First-principles data

| Formula | Symmetry | Case | Functional | Remark | Result | experimental value |
|---|---|---|---|---|---|---|
| rhombohedral strontium hafnium oxide SrHfO3 | R-3c, #167 | - | WC | - | calculated bandgap 4.07 eV | SrHfO3 (cubic perovskite, Pm-3m): band gap 6.1 eV |
| monoclinic barium copper bismuth selenide BaCuBiSe3 | P21/m, #11 | - | GGA-PBEsol | doubtful | total (electronic + ionic) dielectric constant 26.6 | - |
| tetragonal CuH2N | P-421m, #113 | - | MVS | - | calculated bandgap 0.22 eV | - |
| cubic Mg2SiO4 | Fd-3m, #227 | biaxially strained by +2% in the (110) plane | GGA-PBEsol | - | total (electronic + ionic) dielectric constant 8.6 | unstrained Mg2SiO4 (forsterite, Pnma): static permittivity 6.5 (commercial forsterite ceramic) |
| rhombohedral La-Pd-Ag compound LaPdAg2 | R3m, #160 | at the lattice parameters of LaPdCu2 | HSE | - | density of states within about 0.2 eV of the Fermi energy 0.346 states/eV per atom; avg. Fermi velocity vF 6.612 10⁵ m/s | - |
| cubic potassium tantalum fluoride KTaF6 | Fm-3m, #225 | - | r²SCAN | without LO-TO splitting | ω_max(Γ) 696 cm^-1 | - |
| Ca2MgN2 | Cc | - | DFT-LDA | - | formation enthalpy -0.96 eV atom⁻¹ | - |
| rhombohedral barium palladium silicide BaPdSi2 | R-3m, #166 | - | SCAN | doubtful: it includes the strain energy of another functional's geometry | formation enthalpy -0.63 eV atom⁻¹ | - |
| Ti2HfNi | P4/mmm | - | r²SCAN | - | ρλ perpendicular to the c-axis 11.62 10⁻¹⁶ Ω m²; product of resistivity and electron mean free path along the c direction 13.34 10⁻¹⁶ Ω m² | - |
| orthorhombic silver oxide Ag2O3 | Fdd2, #43 | under uniaxial strain of +1.5% in the [001] direction | r²SCAN | - | cell volume per atom 12.6 Å³/atom | unstrained Ag2O3 (Fdd2): volume 12.36 Å³/atom (diffraction) |
| orthorhombic Ti-Ir compound TiIr | Cmcm, #63 | - | AM05 | - | cell volume per atom 14.5 Å³/atom | TiIr (P4/mmm): volume 14.74 Å³/atom (diffraction) |
| orthorhombic SrCdC2N4 | Cmcm, #63 | - | GGA-PBEsol | - | formation enthalpy -0.39 eV atom⁻¹ | - |
| TiIrRuSn | I-4m2 | - | AM05 | - | formation enthalpy -0.56 eV atom⁻¹ | - |
| tetragonal Zr-Cu-Zn compound Zr3CuZn2 | P4/mmm, #123 | - | HISS | - | calculated bandgap 0.00 eV | - |
| trigonal cesium potassium zirconium fluoride CsKZrF6 | P312, #149 | biaxially strained by -1.5% in the (10-10) plane | DFT-LDA | - | total energy per atom referenced to zero strain 0.588 meV/atom; mean biaxial stress (tension positive) -0.304 GPa | - |
| tetragonal NbSi5Mo2Ru4 | I4/mmm, #139 | - | HSE | - | density of states within about 0.4 eV of the Fermi energy 0.369 states/eV per atom | - |
| Co2CuAl | Fm-3m | - | r²SCAN | - | calculated density 7.628 g/cc; average nearest-neighbor distance 2.452 Å; lattice constant a 5.662 Å; mean bond length between the Co site and its 8 nearest neighbours 2.452 Å | - |
| Sr4BaTe5 | I4/mmm | - | mBEEF | - | cell volume per atom 39.8 Å³/atom | - |
| Mg2Pb3S3Se2 | R-3m | - | r2SCAN+SOC | - | formation enthalpy -0.91 eV atom⁻¹ | - |
| cubic Hf-Pd-Ag-Sn compound HfPdAgSn | F-43m, #216 | at the lattice parameters of HfPdAgAl | PBEsol+DMFT | - | largest screened d-shell local moment in the paramagnetic phase 0.024 Bohr magnetons; largest equal-time local magnetic moment of any d shell 0.739 Bohr magnetons; m*/m_band 1.005 | - |
| tetragonal manganese aluminum silicide MnAlSi | I4mm, #107 | - | GGA-PBEsol | without LO-TO splitting | ω_max(Γ) 500 cm^-1 | - |
| L12 TiPt3 | Pm-3m, #221 | at the lattice parameters of HfPt3 | PBEsol+DMFT | - | largest screened d-shell local moment in the paramagnetic phase 0.116 Bohr magnetons; largest equal-time local magnetic moment of any d shell 1.552 Bohr magnetons; m*/m_band 1.091 | - |
| tetragonal ordered SrMg0.5Zn0.5 | P4mm, #99 | - | r²SCAN | - | ρλ perpendicular to the c-axis 19.67 10⁻¹⁶ Ω m²; product of resistivity and electron mean free path along the c direction 18.55 10⁻¹⁶ Ω m² | - |
| YZrSnC | P63mc | - | rVV10 | - | calculated bandgap 0.00 eV | - |
| tetragonal Rh-Pt-Au-Zn compound Rh3Pt3Au2Zn4 | I4/mmm, #139 | under uniaxial strain of -2.4% in the [001] direction | HSE | - | density of states within about 0.4 eV of the Fermi energy 0.449 states/eV per atom; total energy per atom referenced to zero strain 1.450 meV/atom; uniaxial normal stress (compression negative) -1.150 GPa | - |
| orthorhombic tantalum oxide Ta2O5 | Cmmm, #65 | - | SevenNet-0 (machine-learned potential) | - | formation enthalpy -2.89 eV atom⁻¹ | Ta2O5 (β): formation enthalpy -489 kcal/mol (powder, 298.15 K, combustion bomb calorimetry) |
| cubic Cd3GeN | Pm-3m, #221 | - | LDA (VWN) | - | density of states within about 0.2 eV of the Fermi energy 0.481 states/eV per atom | - |
| monoclinic In3Al3P5As | Cm, #8 | at the lattice parameters of In3Al3P5Sb | GGA-PBEsol | without LO-TO splitting | ω_max(Γ) 409 cm^-1 | - |
| orthorhombic Bi3SbS4O4 | Amm2, #38 | - | HSE | - | cell volume per atom 18.4 Å³/atom | - |
| orthorhombic potassium copper telluride KCuTe | Cmcm, #63 | - | SevenNet-l3i5 (machine-learned potential) | doubtful: it relaxed to a cell whose proportions differ from the given one's by over 8%; without LO-TO splitting | ω_max(Γ) 274 cm^-1 | - |
| orthorhombic hafnium selenide HfSe2 | Pca21, #29 | - | DFT-LDA | - | formation enthalpy -1.23 eV atom⁻¹ | - |
| triclinic MgGaAlSeSTe2 | P1, #1 | biaxially strained by +0.5% in the (010) plane | GGA-PBEsol | - | minimum optical phonon frequency ω_min at the Γ point (imaginary modes negative) 63.65 cm^-1; average ε∞ 7.093; long-wavelength refractive index n∞ averaged over polarisation directions 2.663 | - |